Task: estimate the r2SCAN+rVV10 result for C10H8Cl2F4Hg2O2 (P-1).
Answer: average volume per atom 12.2 Å3/atom

Task: estimate the DFT-r2SCAN result for HfZr3Zn8 (P3m1).
Answer: average volume per atom 16.5 Å3/atom

Q: What does r2SCAN+rVV10 give for C9H8MnO6 (P21)?
A: The average volume per atom is 9.4 Å3/atom.
Measurements on it find a volume of 10.21 Å³/atom (293 K, diffraction).

Q: What does DFT-r2SCAN give for CaIr2Sb2 (P4/nmm)?
A: The average volume per atom is 21.3 Å3/atom.

Task: estimate the DFT-r2SCAN result for Mo2SbSe2 (P21/m).
Answer: average volume per atom 20.3 Å3/atom

Q: What does DFT-r2SCAN give for Ba4In2Am2O11 (Amm2)?
A: The average volume per atom is 16.8 Å3/atom.

Q: What does DFT-r2SCAN give for Ti6Ge5 (Ibam)?
A: The average volume per atom is 15.9 Å3/atom.
As measured, it has a volume of 16.00 Å³/atom (diffraction).

Q: What does DFT-r2SCAN give for SrAl2As2 (P63/mmc)?
A: The average volume per atom is 24.8 Å3/atom.

Task: estimate the DFT-r2SCAN result for CaMn4S8 (R-3m).
Answer: average volume per atom 20.4 Å3/atom

Q: What does DFT-r2SCAN give for Ca2Mg3Au2Al (Cm)?
A: The average volume per atom is 22.9 Å3/atom.

Q: What does DFT-r2SCAN give for Na6RuF12 (P-1)?
A: The average volume per atom is 13.6 Å3/atom.

Task: estimate the DFT-r2SCAN result for Bi6WO12 (R-3).
Answer: average volume per atom 15.5 Å3/atom

Task: estimate the r2SCAN+U result for Sr2CuPtO6 (I4/m).
Answer: average volume per atom 12.3 Å3/atom

Task: estimate the DFT-r2SCAN result for YZrNi4 (F-43m).
Answer: average volume per atom 14.4 Å3/atom

Task: estimate the DFT-r2SCAN result for Mg4CdS5 (I-4m2).
Answer: average volume per atom 23.2 Å3/atom

Task: estimate the DFT-r2SCAN result for ScW2Mn9 (C2).
Answer: average volume per atom 14.4 Å3/atom

Task: estimate the DFT-r2SCAN result for MnRhPd14 (Amm2).
Answer: average volume per atom 14.9 Å3/atom

Q: What does DFT-r2SCAN give for ScAg4 (I4/m)?
A: The average volume per atom is 17.8 Å3/atom.
Experiment gives it a volume of 17.58 Å³/atom (diffraction).

Task: estimate the DFT-r2SCAN result for BaInNbO5 (C2/c).
Answer: average volume per atom 15.7 Å3/atom

Task: estimate the DFT-r2SCAN result for Ba2YbTaO6 (I4/m).
Answer: average volume per atom 14.8 Å3/atom
In the lab, Ba2YbTaO6 (Fm-3m) shows a volume of 14.77 Å³/atom (diffraction).

Q: What does r2SCAN+rVV10 give for PdC10N2H8I2Cl2 (P-1)?
A: The average volume per atom is 13.5 Å3/atom.
In the lab, it shows a volume of 13.85 Å³/atom (150 K, diffraction).

Task: estimate the r2SCAN+rVV10 result for Sr2CaInN (P4/mmm).
Answer: average volume per atom 27.3 Å3/atom

Task: estimate the DFT-r2SCAN result for TiW4Si10 (I4/mmm).
Answer: average volume per atom 13.5 Å3/atom

Q: What does DFT-r2SCAN give for KLi2AsS4 (I-42m)?
A: The average volume per atom is 22.4 Å3/atom.

Task: estimate the r2SCAN+rVV10 result for KCeTe4 (P4/nbm).
Answer: average volume per atom 35.0 Å3/atom

Task: estimate the DFT-r2SCAN result for PdCu4Au (P21/m).
Answer: average volume per atom 13.1 Å3/atom

Task: estimate the r2SCAN+rVV10 result for SrCaN (C2/m).
Answer: average volume per atom 26.5 Å3/atom

Task: estimate the r2SCAN+U result for Sr2UNpO6 (P21/c).
Answer: average volume per atom 16.0 Å3/atom

Q: What does r2SCAN+rVV10 give for KLiZn2Cl6 (C2/c)?
A: The average volume per atom is 25.8 Å3/atom.

Task: estimate the DFT-r2SCAN result for Ti2GaAl (P4/mmm).
Answer: average volume per atom 15.7 Å3/atom

Q: What does DFT-r2SCAN give for PrMo2Si2C (P4/mmm)?
A: The average volume per atom is 16.2 Å3/atom.
In experiments on it, the volume is 16.01 Å³/atom (295 K, diffraction).

Q: What does r2SCAN+rVV10 give for In3Se (Imma)?
A: The average volume per atom is 26.4 Å3/atom.